Simulation summary

Task: estimate the PBEsol result for Pb2MgS2Se in No. 156 (on the lattice of MgCd2S2Se).
Answer: calculated band gap 0.37 eV

Task: estimate the TPSS result for MoTaSe2Te2 in No. 156 (+1.6% biaxial strain in the (0001) plane).
Answer: calculated band gap 0.00 eV

Q: What does HSE06 give for cubic perovskite strontium hafnate?
A: The calculated band gap is 5.32 eV.
Experimentally, it has a band gap of 6.1 eV (cubic perovskite).

Q: What does PBEsol give for the rubidium bismuth arsenide Rb6BiAs in No. 123 (at 1.5 GPa)?
A: The calculated band gap is 0.18 eV.

Q: What does LDA give for ordered Hg0.25Zn0.75S in No. 156 (-0.75% biaxial strain in the (0001) plane)?
A: The calculated band gap is 0.70 eV.

Task: estimate the PBE result for the cobalt platinum nickel silicide Co3PtNiSi5 in No. 99.
Answer: calculated band gap 0.00 eV

Task: estimate the LDA result for TiCuAl4 intermetallic in No. 38 (+1% biaxial strain in the (001) plane, other dimensions held).
Answer: calculated band gap 0.00 eV

Q: What does HSE06@PBE give for the bismuth aluminum oxide BiAlO3 in No. 167?
A: The calculated band gap is 3.62 eV.

Q: What does PBE+D3 give for Bi6Te5Se in No. 156 (-3% biaxial strain in the (0001) plane) (remark: doubtful: the gap is so narrow that the bands may be crossed or inverted)?
A: The calculated band gap is 0.10 eV.

Task: estimate the HSE06@PBE result for Be3B2O6 in P42/mnm (-3% uniaxial strain along [100]).
Answer: calculated band gap 9.69 eV

Q: What does LDA give for ordered Sn0.5Ge1.5Pb in No. 119?
A: The calculated band gap is 0.00 eV.

Task: estimate the PBE0 result for the tantalum vanadium molybdenum oxide TaVMoO8 in No. 1 (P1 order with 100% unlike pairs) (remark: doubtful: the cells may differ in a second way, such as a distortion that only some of them made, so their differences needn't come from the stated change).
Answer: calculated band gap 3.19 eV

Task: estimate the HSEsol result for ordered Ba0.5Sr0.5Hf0.5Ti0.5O3 in No. 216.
Answer: calculated band gap 3.95 eV

Q: What does PBE give for beta-quartz beryllium fluoride?
A: The calculated band gap is 8.08 eV.

Task: estimate the B3LYP result for Pb2GeSiO8 in Cmm2 (on the lattice of Sn2GeSiO8).
Answer: calculated band gap 2.45 eV

Q: What does GW (G₀W₀@LDA) give for rock-salt LiCl in Fm-3m?
A: The calculated band gap is 9.23 eV.
As measured, it has a band gap of 9.33 eV.

Task: estimate the LDA (VWN) result for Ti2NbCN2 in P3m1.
Answer: calculated band gap 0.00 eV

Task: estimate the PBEsol result for InKP2S7 in No. 5 (+1.5% biaxial strain in the (010) plane).
Answer: calculated band gap 2.08 eV

Q: What does GFN1-xTB (tight binding) give for ordered W0.25Mo0.75S2 in No. 25 (-1.5% biaxial strain in the (010) plane) (remark: doubtful: it relaxed to a cell whose proportions differ from the given one's by over 8%)?
A: The calculated band gap is 1.31 eV.

Q: What does PBE0 give for LiBaTeF in No. 129?
A: The calculated band gap is 4.11 eV.

Task: estimate the rev-vdW-DF2 result for Pb2BiTaO6 in Pmm2 (at 6 GPa).
Answer: calculated band gap 0.92 eV

Q: What does PBE give for the gallium aluminum nitride GaAl5N6 in No. 155?
A: The calculated band gap is 2.76 eV.

Q: What does r2SCAN+rVV10 give for the platinum tin tungsten telluride PtSnWTe6 in No. 156?
A: The calculated band gap is 0.00 eV.

Q: What does PBEsol give for TiSi2C3 in No. 36?
A: The calculated band gap is 0.91 eV.

Task: estimate the PBE+U result for elpasolite BiNaCs2F6 in No. 225.
Answer: calculated band gap 5.02 eV

Task: estimate the PBE+D3(BJ) result for the tin zirconium sulfide Sn2ZrS6 in No. 164 (on the lattice of Sn2PtS6).
Answer: calculated band gap 0.52 eV

Task: estimate the HSE06+D3(BJ) result for a sheet of PbSnI6 (+2.4% biaxial strain in its plane).
Answer: calculated band gap 1.78 eV

Q: What does r²SCAN give for La3ScO6 in R3?
A: The calculated band gap is 4.58 eV.

Q: What does PBEsol give for V6PN2 in No. 162 (+4.5% shear strain between [11-20] and [1-100])?
A: The calculated band gap is 0.00 eV.

Q: What does r²SCAN give for ordered Ba0.5Sr0.5ZrO3 in No. 38 (+1% uniaxial strain along [001], other dimensions held)?
A: The calculated band gap is 3.88 eV.

Task: estimate the PBEsol result for ordered W0.25Mo0.75N in No. 12 (+2.4% biaxial strain in the (100) plane).
Answer: calculated band gap 0.00 eV

Q: What does HSE06 give for wurtzite GaN in P63mc?
A: The calculated band gap is 2.76 eV.
Experimentally, GaN (P63mc) has a band gap of 3.34 eV.